Simulation summary

crystal; space group; system; method; result; experimental value
tetragonal Ti5Mn2In3; P4/mmm; -; r²SCAN; computed VBM–CBM gap 0.00 eV; -
orthorhombic MgZn3S4; Pmc21; -; r²SCAN; average volume per atom 21.1 Å3/atom; -
monoclinic BaMnSbSe4; P21/c; -; r²SCAN; "max. atomic moment 3.70 μB; magnetic polarization J 0.00 T; energy change from FM to the most stable non-FM ordering -54 meV per magnetic atom"; -
rhombohedral NiFe2S3; R-3c; -; r²SCAN; net spin moment 0.00 μ_B/atom; -
orthorhombic Lu2In3P5; Cmc21; -; r²SCAN+rVV10; ΔH_f -0.68 eV atom⁻¹; -
(100)-oriented tetragonal Cu3Rh2Ir6PS16 surface; I-42m; -; r²SCAN; surface energy per unit area 0.74 J/m^2; -
tetragonal CrNb5O6; P4/mmm; j: 0.45, double counting: following, bands: pbesol, kelvin: 600; PBEsol+DMFT at 600 K with J = 0.45 eV, paramagnetic; "paramagnetic DMFT band gap 0.0 eV; DMFT mass enhancement 2.12; electronic specific heat coefficient γ per formula unit from dynamical mean-field theory 40.8 mJ/(mol K²); largest screened local moment along one axis from paramagnetic DMFT 1.41 μB; largest equal-time local moment ⟨m_z²⟩^(1/2) from dynamical mean-field theory (DMFT) 2.08 μB"; -
trigonal PtSi2As4; P-3; -; r²SCAN+rVV10; ΔH_f -0.25 eV atom⁻¹; -
cubic Hf3NbH8; Pm-3m; -; r²SCAN; net spin moment 0.00 μ_B/atom; -
tetragonal BaCoO2; I-42d; -; HSE06; "computed direct band gap 3.70 eV; computed band gap including spin-orbit coupling 3.54 eV"; -
rhombohedral yttrium scandate (YScO3); R3c; -; r²SCAN; average volume per atom 12.8 Å3/atom; -
hexagonal AlNb2N3; P63/mmc; -; r²SCAN; bulk modulus K 316 GPa; -
(101)-oriented orthorhombic GaTi4SbO12 surface; P21212; -; r²SCAN; surface energy per unit area 1.27 J/m^2; -
hexagonal Cu2CoSe3; P63/mmc; -; PET-MAD, harmonic, on a structure that the potential relaxed and DFT didn't; "lowest Γ-point optical phonon frequency from a machine-learned potential (negative if imaginary) 34 cm^-1; highest Γ-point phonon frequency without LO-TO splitting (machine-learning potential) 290 cm^-1; lowest cell-doubling zone-boundary phonon frequency (MLIP, imaginary modes shown as negative) 19 cm^-1; largest imaginary phonon frequency from a machine-learning potential (given as negative, 0 if none) 0 cm^-1; MLIP maximum phonon frequency 290 cm^-1; average phonon frequency from a machine-learning interatomic potential 170 cm^-1"; -
ZrGeO4; I41/a; -; r²SCAN; average volume per atom 10.5 Å3/atom; volume = 10.41 Å³/atom (diffraction)
Fe2Al2Si3; P1; -; r²SCAN; average volume per atom 14.5 Å3/atom; -
orthorhombic copper germanate (CuGeO3); Pbcm; -; r²SCAN+U; average volume per atom 12.0 Å3/atom; CuGeO3 (Pmma): volume = 11.98 Å³/atom (diffraction)
orthorhombic AlSiO2(BO3); Pca21; -; r²SCAN+rVV10; average volume per atom 10.4 Å3/atom; -
hexagonal KNaTiF6; P63mc; -; r²SCAN; ΔH_f -3.44 eV atom⁻¹; -
monoclinic Hf2TeO6; P21/c; -; r²SCAN+rVV10; ΔH_f -2.94 eV atom⁻¹; -
rhombohedral Fe3AsO6; R3; -; r²SCAN+U; average volume per atom 13.6 Å3/atom; -
monoclinic TaNbSi2N6; C2/c; -; r²SCAN; "mass per unit volume 5.93 g/cm^3; ΔE vs. competing phases 95 meV atom⁻¹"; -
monoclinic AlV2O4; Cm; -; r²SCAN+U; "mass per unit volume 4.54 g/cm^3; ΔE vs. competing phases -49 meV atom⁻¹"; -
monoclinic GdSc3O6; P21/c; -; r²SCAN; average volume per atom 12.3 Å3/atom; -